Simulation summary

crystal & symmetry & system & experiment & functional & remark & volume [Å³ per atom] \\
\hline
AgBr₅ClCs₂Ge & I4mm, #107 & - & - & DFT-r2SCAN & - & 32 \\
C2I4O2Pt2 & C2/c & at 4 GPa & - & optB88-vdW & - & 24 \\
COS & R3m & - & - & MACE-MPA-0+D3(BJ) (machine-learned potential) & - & 23 \\
Hg₅S₂Te₄Zn & Cm, #8 & - & - & DFT-PBEsol & - & 30 \\
Cu2C2N2SeS & P3m1 & - & - & DFT-PBEsol & - & 18 \\
Au₃In₂Pd₃ & Pmmm, #47 & -1.5% axial strain in the [001] direction & - & DFT-PBEsol & - & 17 \\
MnCu2NiTe4 & P-42m & - & - & PET-OMat-S (machine-learned potential) & - & 25 \\
Br₂O₄Pb₂SnTe & Amm2, #38 & under biaxial strain of -1.2% in the (100) plane & - & DFT-PBEsol & - & 19 \\
BiBr₆Cs₃ & Fm3̄m, #225 & - & - & DFT-PBEsol & - & 46 \\
GeN₂Zn & R3̄m, #166 & - & GeN2Zn (Pna21): volume 11.40 Å³/atom (diffraction) & WC & - & 13 \\
CsLaS₂ & P6₃/mmc, #194 & - & - & DFT-r2SCAN & - & 33 \\
CaRhSe₃ & Cmcm, #63 & - & - & DFT-r2SCAN & - & 21 \\
CoFe₅Pt₆ & Cmmm, #65 & - & - & PET-OMat-S (machine-learned potential) & - & 14 \\
VCoGe & Pnma & -0.8% biaxial strain in the (001) plane & - & DFT-r2SCAN & - & 12 \\
Ru5Pt4 & I4/mmm & - & - & vdW-DF3-opt1 & - & 14 \\
Ag₆Ge₂O₇ & P2₁, #4 & -2% axial strain in the [001] direction & unstrained Ag6Ge2O7 (P21): volume 14.50 Å³/atom (diffraction) & DFT-r2SCAN & - & 14 \\
Co₅Rh₃ & Pmm2, #25 & - & - & DFT-PBEsol & - & 12 \\
In2Al5As4P3 & R3m & at 0.5 GPa & - & PET-OMat-S (machine-learned potential) & - & 24 \\
SSc₄W₃ & Cmmm, #65 & - & - & HISS & - & 19 \\
AlLaO₆Pt & P312, #149 & under biaxial strain of -1% in the (101̄0) plane & - & DFT-r2SCAN & - & 13 \\
Heusler AlCu₂Ti & - & - & volume 13.66 Å³/atom (diffraction) & DFT (LDA) & - & 13 \\
MnPrSn₂Ti & I4̄m2, #119 & - & - & DFT-r2SCAN & doubtful & 24 \\
h-BN & P63/mmc & +1.5% uniaxial strain along [1-100] & unstrained BN (P63/mmc): volume 9.04 Å³/atom (diffraction) & r²SCAN+rVV10 & - & 9 \\
In4AlP3As2 & I-4m2 & - & - & DFT-r2SCAN & - & 26 \\